First-principles data

CuTa [P4/mmm, tetragonal] by DFT-LDA -> volume 14.1 Å³ per atom
orthorhombic Cu2GeSe3 [Imm2] by HSE -> volume 21.9 Å³ per atom [measured: Cu2GeSe3 (Cc): volume 21.48 Å³/atom (293 K, diffraction)]
IrLiTe₂ [P6₃/mmc, hexagonal] by r²SCAN -> volume 24.4 Å³ per atom
Ag₈F₆S [R3̄, rhombohedral] by GGA-PBEsol -> volume 15.5 Å³ per atom
CuIn₃P₂Se₂ [P4̄m2, tetragonal] by GGA-PBEsol -> volume 24.8 Å³ per atom
InAl2B2As5 [R3m] by PBE0-1/3 -> volume 19.9 Å³ per atom
chalcopyrite MgSiP2 [I-42d], +2% uniaxial strain along [110] by SevenNet-0 (machine-learned potential) -> volume 21.3 Å³ per atom [measured: unstrained MgSiP2 (I-42d): volume 20.65 Å³/atom (diffraction)]
AlAuS₂ [Pccm, orthorhombic] by r²SCAN+D3(BJ) -> volume 22.0 Å³ per atom
InGa2 [R-3m] by MACE-MPA-0 (machine-learned potential) (remark: doubtful: it relaxed to a cell whose proportions differ from the given one's by over 8%) -> volume 23.7 Å³ per atom
CdMgP₄Si₂ [I4̄, tetragonal] by DFT-LDA -> volume 20.6 Å³ per atom
FLi₂O₂Rh [P3̄m1, trigonal] by HSE -> volume 9.1 Å³ per atom
CaCeLaZn [I4/mmm, tetragonal] by r²SCAN (remark: doubtful) -> volume 33.0 Å³ per atom
CaMo₂O₅ [P2₁/m, monoclinic], ε_biax = +3% in the (100) plane by PET-MAD-S 1.6 (machine-learned potential) -> volume 13.3 Å³ per atom
Ge₂Pd₂Y [I4/mmm, tetragonal], uniaxial [100] strain of +1% by GAM -> volume 18.8 Å³ per atom
δ-AuSn [P6₃/mmc, hexagonal], uniaxial [0001] strain of -0.5% by HSE -> volume 22.9 Å³ per atom [measured: unstrained AuSn (P63/mmc): volume 22.35 Å³/atom (diffraction)]
Li₃S₄Sb [I4̄2m, tetragonal] by SevenNet-l3i5 (machine-learned potential) -> volume 22.5 Å³ per atom